Calculations on Cs2RuCl2Br4 (I4/mmm) with hybrid DFT (HSE06) yield a calculated band gap of 1.58 eV. With DFT (r2SCAN), we obtain for Mg2CuAlTe4 (I-42m, no. 121) a volume of 30.5 Å³/atom. Calculations on LiAgSr2Te2F2 (P-4m2, no. 115) with DFT (LDA) yield a volume of 20.7 Å³/atom. Calculations on Lu3PtAu2 (P4/mmm, no. 123) with DFT (r2SCAN) yield a formation energy of -1.07 eV/atom. Calculations on Al4As3Sb (P-4m2) with DFT (PBEsol) yield a hole mass (harmonic mean over directions) of 0.217 m_e. In the lab, unstrained NiO (R-3m) shows a band gap of 4.0 eV (powder, O K-edge x-ray emission and absorption). With DFT (PBEsol), we obtain for nickel oxide (NiO) (R-3m, no. 166) (+1.5% axial strain along [1-100] at fixed cross-section) a calculated band gap of 0.71 eV. Calculations on KAgH3 (I4/mmm, no. 139) with HSEsol yield a calculated smallest direct gap of 1.056 eV and a hole mass (harmonic mean over directions) of 0.236 m_e. With PET-OMat-S (machine-learned potential), we obtain for Mg5Sn3 (P4/mmm, no. 123) (cell parameters taken from Cd5Sn3) a shear modulus (Hill average) of 9.14 GPa, a Young's modulus (Hill average) of 25.37 GPa, an elastic constant C11 of 71.76 GPa, an elastic constant C12 of 30.08 GPa, an elastic constant C13 of 23.34 GPa and an elastic constant C33 of 50.88 GPa. Calculations on Rb2KAg3Sb2 (R-3m, no. 166) with hybrid DFT (HSE06) (remark: doubtful) yield an electron effective mass of 0.35 m_e. Calculations on Fe3AlSiGe (P4/nmm, no. 129) with AM05 (remark: doubtful: it includes the strain energy of another functional's geometry) yield a formation energy of -0.45 eV/atom. With DFT (PBEsol), we obtain for NaLi2MoF6 (R-3) a volume of 12.0 Å³/atom. With hybrid DFT (HSE06), we obtain for Ti4CdSiC2 (P-6m2, no. 187) (cell parameters taken from Ti4InSiC2) an elastic constant C33 of 298.0 GPa, an elastic constant C44 of 92.17 GPa, a Poisson's ratio (Hill average) of 0.215, a longitudinal speed of sound in a polycrystal of 7.405 km/s, a transverse speed of sound in a polycrystal of 4.462 km/s and an elastic Debye temperature of 613.4 K. Calculations on LaAuIn5 (P4/mmm) with DFT (PBEsol) yield a formation energy of -0.39 eV/atom. With hybrid DFT (HSE06), we obtain for Ba2CoOsO6 (I4/mmm) (remark: not the ground state) a largest spin moment on one atom of 3.017 μB. Calculations on YRu3Si2 (P6/mmm, no. 191) ((10-10) in-plane biaxial strain of +2%, no out-of-plane cell relaxation) with DFT (r2SCAN) yield an energy relative to the unstrained cell of 17.27 meV/atom and a mean in-plane stress, positive in tension of 8.449 GPa. Calculations on Hf2Nb3Te4 (Cm, no. 8) with DFT (PBEsol) yield a density of 9.562 g/cm³, a mean distance to the nearest neighbour of 2.824 Å, a lattice constant a of 14.62 Å, a lattice constant b of 3.714 Å, a lattice constant c of 10.35 Å and a β of the conventional cell of 134.9 °.